First-principles data

Calculations on rhombohedral BaAuO2 (R-3m) with PBEsol yield a ΔEf of -1.37 eV atom⁻¹.
Calculations on the point defect S_N (site 3 of 4) in triclinic Hf7ZrN8 (P-1) (substituted fraction x = 1/16) with r2SCAN yield an electronic density of states near the Fermi level (within about 0.4 eV) of 0.300 states/eV per atom.
With PBEsol, we obtain for RuPt2Ni2Al5 (P4mm) a min. optical phonon freq. at Γ (imag. as negative) of 59.03 cm⁻¹.
With PBEsol, we obtain for BaPd2Au4 (I4/mmm) (remark: without LO-TO splitting) a maximum zone-center phonon frequency (no LO-TO splitting) of 195 cm⁻¹.
Calculations on a sheet of MnCo2Se6 (C2/m) (1 layer) with MS-B86bl yield a workfunction of 5.47 eV.
Calculations on monoclinic H6InGaN2F6 (Cm) with HSE06 yield a calculated band gap of 6.83 eV.
Calculations on CuAgCl8 (C2) with r2SCAN+rVV10 yield an atomic volume of 26.5 Å³/atom.
With r2SCAN+SOC, we obtain for the neutral point defect V_Nb (next to 4 Ge, 2 Nb, 4 Si and 2 Ti) in monoclinic Ti4Nb4Si5Ge3 (Pm) (simulation box of 32 atoms) an electronic density of states near the Fermi level (within about 0.4 eV) of 0.571 states/eV per atom.
Calculations on the (100) surface of In4GaN5 (Imm2) (5.2 Å film) with HSE06 yield a calculated direct band gap of 1.509 eV. Experimentally, Ga0.2In0.8N (alloy, P63mc) has a band gap of 0.98 eV (film, 10 K, photoluminescence).
Calculations on the point defect Al_Ge in tetragonal Ni2ZrGe2 (I4/mmm) (substituted fraction x = 1/10) with HSE12s yield an electronic density of states near the Fermi level (within about 0.4 eV) of 0.408 states/eV per atom.
Calculations on the (001) surface of Bi2SSe2 (Pnma) (11.5 Å film) with r2SCAN yield a conduction band minimum below the vacuum level of 4.19 eV.
With DSH, we obtain for Pd2Ge2S4TeSe (Cm) a calculated band gap of 2.04 eV.
Calculations on the point defect Y_Sc in tetragonal Sc2MoGa5 (I4mm) (substituted fraction x = 1/8) with HSE06 yield an electronic density of states near the Fermi level (within about 0.4 eV) of 0.327 states/eV per atom.
Calculations on orthorhombic YRh2B2C (Fmmm) with r2SCAN yield an a-axis length of 5.331 Å, a unit-cell parameter b of 5.334 Å, a lattice constant c of 10.35 Å, a mass per unit volume of 7.409 g/cm3, a mean NN distance of 1.918 Å and a Rh–neighbour distance averaged over the 4 closest atoms of 2.179 Å.
Calculations on the (001) facet of orthorhombic YNi2Zn (Pmma) (13.0 Å thick) with r2SCAN yield an electronic density of states near the Fermi level (within about 0.2 eV) of 0.609 states/eV per atom.
With SevenNet-0 (machine-learned potential), we obtain for MgPt2Zn2Ga2 (R-3m) a C44 of 6.07 GPa, a ν_VRH of 0.452, a vL (polycrystal) of 3.158 km s⁻¹, a transverse acoustic velocity vT in polycrystalline form of 0.931 km s⁻¹ and a Debye temperature from elastic wave velocities of 124.5 K.